ZrCu₂Be₂ [I4/mmm, No. 139] by DFT (r2SCAN) -> volume 12.5 Å³ per atom
Lu3GaZr2F20 [P1] by DFT (r2SCAN) -> volume 15.9 Å³ per atom
Lu5NiPb3 [P63/mcm] by DFT (r2SCAN) -> volume 25.0 Å³ per atom
KTlWO4 [P-1] by DFT (r2SCAN) -> volume 19.1 Å³ per atom
KNa₂(BF₄)F₂ [I4̄m2, No. 119] by r2SCAN+rVV10 -> volume 13.4 Å³ per atom
CaTiOF₄ [P2₁/c, No. 14] by DFT (r2SCAN) -> volume 13.9 Å³ per atom
GaSb(PO₄)₂ [C2, No. 5] by DFT (r2SCAN) -> volume 14.9 Å³ per atom
YPb₃ [Pm3̄m, No. 221] by DFT (r2SCAN) -> volume 28.7 Å³ per atom; vs experiment: volume 28.05 Å³/atom (diffraction)
Hg₃Al₂S₂Br₄ [P1̄, No. 2] by r2SCAN+rVV10 -> volume 27.8 Å³ per atom
K3InSbAs [Pmc21] by DFT (r2SCAN) -> volume 32.5 Å³ per atom
NaMgBi [P4/nmm, No. 129] by r2SCAN+rVV10 -> volume 28.4 Å³ per atom
La₂Zn₂I [R3̄m, No. 166] by DFT (r2SCAN) -> volume 28.9 Å³ per atom
Na3LiPd2H9 [P-3m1] by DFT (r2SCAN) -> volume 9.4 Å³ per atom
SrInGe [Pnma, No. 62] by r2SCAN+rVV10 -> volume 27.1 Å³ per atom
K₄Al₃F₁₃ [C2/m, No. 12], spin-restricted by r2SCAN+rVV10 -> volume 13.9 Å³ per atom
LiBF₄ [I4̄, No. 82] by r2SCAN+rVV10 -> volume 13.2 Å³ per atom; vs experiment: LiBF4 (P3121): volume 12.67 Å³/atom (200 K, diffraction)
Li2ZrN2 [P-3m1] by DFT (r2SCAN) -> volume 10.2 Å³ per atom
AcZnPO [P4/nmm] by DFT (r2SCAN) -> volume 19.4 Å³ per atom
Pd₂Te₂I [P3̄m1, No. 164] by r2SCAN+rVV10 -> volume 26.4 Å³ per atom
Li₂GeSiO₄ [Cm, No. 8] by DFT (r2SCAN) -> volume 14.9 Å³ per atom
Sc₂RhIr [P4/mmm, No. 123] by DFT (r2SCAN) -> volume 16.6 Å³ per atom
Bi₃CdO₅I [P1̄, No. 2] by r2SCAN+D4 -> volume 19.3 Å³ per atom
NaCaI₃ [R3c, No. 161] by r2SCAN+rVV10 -> volume 38.2 Å³ per atom
Ag5SbS4 [Cmc21] by hybrid DFT (HSE06) -> volume 22.0 Å³ per atom; vs experiment: volume 20.87 Å³/atom (diffraction)
BaGa2Si2 [I4/mmm] by DFT (PBE) -> volume 21.9 Å³ per atom
K2Be2TeS4 [Cccm] by r2SCAN+rVV10 -> volume 23.1 Å³ per atom
Co₂NiBe₃ [P4/nmm, No. 129] by DFT (r2SCAN) -> volume 8.5 Å³ per atom
Y3Mg2Al [P-3m1] by DFT (PBEsol) -> volume 25.0 Å³ per atom
Pt2Te3 [P-3m1] by rev-vdW-DF2 -> volume 28.5 Å³ per atom; vs experiment: Pt2Te3 (R-3m): volume 23.54 Å³/atom (diffraction)
Rb₂LiAlF₆ [P3̄m1, No. 164] by DFT (r2SCAN) -> volume 14.6 Å³ per atom
PbGe4S5 [P3m1] by vdW-DF3-opt2 -> volume 21.8 Å³ per atom
Zn₂GeSiSb₄ [I4̄, No. 82] by r2SCAN+rVV10 -> volume 27.6 Å³ per atom